* Ca2Ni3Si5 (Ibam), (021) slab, no spin: DFT (r2SCAN) work function 3.98 eV
* Li2TeCl6 (P-31m): DFT (r2SCAN) electronic permittivity by r2SCAN 3.71
* Cu2CdSiS4 (I-42m), temperature: 300: Boltzmann equation in r2SCAN mean lattice thermal conductivity in r2SCAN at 300 K 4.1 W/(m K), lattice thermal conductivity in its worst direction at 300 K by the Boltzmann equation in r2SCAN 3.39 W/(m K), ratio of the best direction's lattice thermal conductivity to the worst's at 300 K by the Boltzmann equation in r2SCAN 1.31, mean width of the phonons, as a share of their frequency, at 300 K by the Boltzmann equation in r2SCAN 3.36 %, share of the lattice thermal conductivity that is tunnelling between modes at 300 K by the Boltzmann equation in r2SCAN 3.37 %
* GeSiTe3 (P-31m): r2SCAN+rVV10 volume 29.1 Å³ per atom
* chalcopyrite silver gallium selenide: r2SCAN+rVV10 volume 24.5 Å³ per atom [expt.: volume 24.42 Å³/atom (diffraction)]
* PtAlO4 (I41md), (310) slab: DFT (r2SCAN) surface energy 1.76 J/m²
* La3V2N6 (I4/mmm): DFT (r2SCAN) resistivity at 300 K of a square wire 8 nm wide in r2SCAN, with any correction for spin-orbit coupling 64.9 μΩ cm, Drude lifetime of the electrons at 300 K in r2SCAN, with any correction for spin-orbit coupling 9.8 fs, phonon-limited resistivity at 77 K by Ziman's formula in r2SCAN, with any correction for spin-orbit coupling 6.41 μΩ cm, plasma energy in r2SCAN, with any correction for spin-orbit coupling 2.60 eV, rise of the phonon-limited resistivity with temperature at 300 K 0.439 % per K, ratio of the highest to the lowest resistivity by direction in r2SCAN, with any correction for spin-orbit coupling 19.47
* CaFe2O4-type BaDy2S4: HSE06, of the electrons alone, at long wavelengths birefringence 0.062, refractive index 2.302
* Nb2Sn (P63/mmc): DFT (r2SCAN) volume 19.1 Å³ per atom
* YZnAlGe2 (P3m1): r2SCAN with the coupling to phonons Sommerfeld coefficient γ in r2SCAN, with any correction for spin-orbit coupling 2.38 mJ/(mol K²)
* Pr2Co15Ga2 (R-3m): DFT (r2SCAN) formation energy -0.03 eV per atom
* ScTa3O9 (P21/m): DFT (r2SCAN) bulk modulus 150 GPa
* monticellite (calcium magnesium orthosilicate), temperature: 300, mass of: Si, mass: 72.6: Boltzmann equation in r2SCAN, with Si's mass set to 72.6 mean lattice thermal conductivity at 300 K by the Boltzmann equation in r2SCAN, with one element's mass changed 6.26 W/(m K), lattice thermal conductivity in its best direction at 300 K by the Boltzmann equation in r2SCAN, with one element's mass changed 7.05 W/(m K), lattice thermal conductivity in its worst direction at 300 K by the Boltzmann equation in r2SCAN, with one element's mass changed 4.82 W/(m K), ratio of the best direction's lattice thermal conductivity to the worst's at 300 K by the Boltzmann equation in r2SCAN, with one element's mass changed 1.46, mean lattice thermal conductivity with one isotope of each element at 300 K by the Boltzmann equation in r2SCAN, with one element's mass changed 6.32 W/(m K), mean width of the phonons, as a share of their frequency, at 300 K by the Boltzmann equation in r2SCAN, with one element's mass changed 1.75 %
* magnesium orthovanadate (Cmce): DFT (r2SCAN) lattice thermal conductivity in its best direction at 300 K by the Boltzmann equation in r2SCAN 10.61 W/(m K)
* wolframite-type scandium tantalate: DFT (r2SCAN) lattice thermal conductivity along a at 300 K by the Boltzmann equation in r2SCAN 9.74 W/(m K), lattice thermal conductivity along b at 300 K by the Boltzmann equation in r2SCAN 6.75 W/(m K), lattice thermal conductivity along c at 300 K by the Boltzmann equation in r2SCAN 11.86 W/(m K), free path beyond which half of the heat is carried at 300 K by the Boltzmann equation in r2SCAN 41.7 nm, mean lattice thermal conductivity with one isotope of each element at 300 K by the Boltzmann equation in r2SCAN 9.46 W/(m K), share of the heat-carrying phonons' scattering that is by four-phonon collisions at 300 K by the Boltzmann equation in r2SCAN 3.2 %
* Y2MgZn3 (P-3m1), (10-13) slab: DFT (r2SCAN) work function 3.61 eV